Calculations on HfO2 (Pca21, orthorhombic) (-1% (100) biaxial strain) with SCAN+rVV10 yield an E(ε) − E(0) of 3.625 meV per atom and a half-trace of the in-plane stress tensor (compression negative) of -4.877 GPa.
Calculations on TiHg (P4/mmm, tetragonal) with OFR2 (remark: doubtful: the cells may be in different spin or electronic states, so their differences needn't come from the stated change) yield a density of states N(E) averaged over approximately EF ± 0.4 eV of 0.673 states/eV per atom.
Calculations on BaMgC2O6 (R-3, rhombohedral) with PET-OMat-S (machine-learned potential) yield a min. optical phonon freq. at Γ (imag. as negative) of 48.66 cm⁻¹.
With hybrid DFT (HSE06), we obtain for Cd4S2SeTe (P-4m2, tetragonal) (remark: doubtful) a mh* (harmonic average over directions) of 0.323 m_0.
With hybrid DFT (HSE06), we obtain for Mg2Nb2Ti (I4/mmm, tetragonal) a density of states N(E) averaged over approximately EF ± 0.2 eV of 0.655 states/eV per atom.
With Stillinger-Weber (force field), we obtain for Zn3SSeTe (Cm, monoclinic) a mean atomic volume of 23.8 Å^3/atom.
Calculations on RbB2NbO6 (R-3, rhombohedral) with N12 yield a mean atomic volume of 13.3 Å^3/atom. As measured, RbB2NbO6 (Pc) has a volume of 13.71 Å³/atom (diffraction).
With EAM (force field), we obtain for Pd (Fm-3m) (+1.2% uniaxial strain along [110]) a mean atomic volume of 14.7 Å^3/atom. In experiments on unstrained Pd (Fm-3m), the volume is 14.71 Å³/atom (diffraction).
With DFT (r2SCAN), we obtain for LaBiO4 (I41/a, tetragonal) (remark: doubtful) a mh* (harmonic average over directions) of 3.308 m_0.
With hybrid DFT (HSE06), we obtain for CuCd2GaS4 (I-4, tetragonal) a mean atomic volume of 22.0 Å^3/atom.
With DFT (LDA), we obtain for KLaO2 (R-3m, rhombohedral) (pressurized to 5 GPa) a mean atomic volume of 16.7 Å^3/atom. In the lab, KLaO2 (R-3m) at ambient pressure shows a volume of 18.49 Å³/atom (diffraction).
With DFT (r2SCAN), we obtain for Ga4SbPBi2 (I-4, tetragonal) a heat of formation of -0.16 eV/atom.
Calculations on ScIn4GaN6 (C2/m) with PET-OMAD-S (machine-learned potential) yield a min. optical phonon freq. at Γ (imag. as negative) of 85.98 cm⁻¹.
With hybrid DFT (HSE06), we obtain for InCu (Pmma) a theoretical Eg of 0.00 eV.
Calculations on Sn4PbSe5 (I4/m, tetragonal) with PET-OMAD-S (machine-learned potential) (remark: without LO-TO splitting) yield a highest-frequency Γ mode without LO–TO splitting of 129 cm⁻¹.
With HSE06+D3(BJ), we obtain for TaReS3Te (P3m1) (remark: without LO-TO splitting) a highest-frequency Γ mode without LO–TO splitting of 414 cm⁻¹.